Computed values

aluminum monosulfide in No. 160 was studied in r²SCAN, where its total (electronic + ionic) dielectric constant equals 7.
La2W2O9 in No. 14 was studied in r2SCAN+U, where its total (electronic + ionic) dielectric constant equals 28.
Within HSE, BaY2O4 in Pnma is found to have a total (electronic + ionic) dielectric constant of 18.
As measured, MgO (Fm-3m) has a static permittivity of 9.65 (298 K, dielectric measurement). Within PBE0, B2 magnesia is found to have a total (electronic + ionic) dielectric constant of 91.
pyroxene SrMnGe2O6 was studied in r2SCAN+U, with HSE06's ε∞, where its total (electronic + ionic) dielectric constant equals 10.
Within r2SCAN+rVV10, Hg4CdAs2I4 in P21 is found to have a total (electronic + ionic) dielectric constant of 14.
Measurements on Ca4Ta2O9 (phase not stated) find a static permittivity of 22 (ceramic, microwave frequency). Within r²SCAN, Ca4Ta2O9 in P-3c1 is found to have a total (electronic + ionic) dielectric constant of 13.
Within r2SCANh, Ba2LuSbO6 in Fm-3m is found to have a total (electronic + ionic) dielectric constant of 20.
La3GaO6 in No. 36 was studied in r2SCANh, where its total (electronic + ionic) dielectric constant equals 17.
Within r2SCANh, Ge3SiO8 in No. 154 is found to have a total (electronic + ionic) dielectric constant of 5.
Within r²SCAN, CsPt2S3 in No. 166 is found to have a total (electronic + ionic) dielectric constant of 10.
CdAl4P4Se in Cm was studied in r2SCANh, where its total (electronic + ionic) dielectric constant equals 10.
Li5NCl2 in R-3m was studied in r²SCAN, where its total (electronic + ionic) dielectric constant equals 10.
Within r2SCANh, BaZr2O5 in No. 62 is found to have a total (electronic + ionic) dielectric constant of 16.
Within r2SCANh, Ga3O3(PO4) in No. 160 is found to have a total (electronic + ionic) dielectric constant of 8.
orthorhombic indium molybdate was studied in HSE, where its total (electronic + ionic) dielectric constant equals 6.
Within r2SCANh, lanthanum oxysulfate in No. 15 is found to have a total (electronic + ionic) dielectric constant of 14.
In experiments on SrY2O4 (Pnma), the static permittivity is 15.4 (polycrystal, microwave measurement at 11 GHz). SrY2O4 in Pnma was studied in r²SCAN, where its total (electronic + ionic) dielectric constant equals 19.
NaNi4(CO3)3(OH)3·3H2O in P63 was studied in r2SCAN+U, with HSE06's ε∞, where its total (electronic + ionic) dielectric constant equals 6.
Within HSEsol, GaAl3Sb4 in P-43m is found to have a total (electronic + ionic) dielectric constant of 12.
In the lab, Bi2O2(TeO3) (Aem2) shows a static permittivity of 62 (single crystal, along a, 295 K, AC dielectric measurement). Within PBE0, Bi2O2(TeO3) in Aem2 is found to have a total (electronic + ionic) dielectric constant of 28.
Within r²SCAN, MgCd2Se2S in No. 36 is found to have a total (electronic + ionic) dielectric constant of 8.
CsNbS5 in No. 14 was studied in r2SCANh, where its total (electronic + ionic) dielectric constant equals 8.
Within r2SCAN+U, with HSE06's ε∞, LiNbO3-type FeScO3 in R3c is found to have a total (electronic + ionic) dielectric constant of 20.
Cd2MnTe3 in No. 156 was studied in r2SCAN+rVV10, with PBEsol+U's ε∞, where its total (electronic + ionic) dielectric constant equals 11.
HP3-silicon disulfide was studied in B3LYP, where its total (electronic + ionic) dielectric constant equals 7.
Within r2SCAN0, Sr(IO3)2·H2O in P21/c is found to have a total (electronic + ionic) dielectric constant of 8.
Experimentally, Pb3O4 (P42/mbc) has a static permittivity of 17.8. tetragonal lead tetroxide was studied in r2SCANh, where its total (electronic + ionic) dielectric constant equals 15.
Within r2SCANh, Tl3TaO4 in No. 176 is found to have a total (electronic + ionic) dielectric constant of 19.
Within HSEsol, MgZn4Te5 in No. 156 is found to have a total (electronic + ionic) dielectric constant of 9.
Zn2TeS in No. 122 was studied in HSEsol, where its total (electronic + ionic) dielectric constant equals 9.
PbPr2Se4 in No. 122 was studied in r2SCAN+rVV10, where its total (electronic + ionic) dielectric constant equals 42.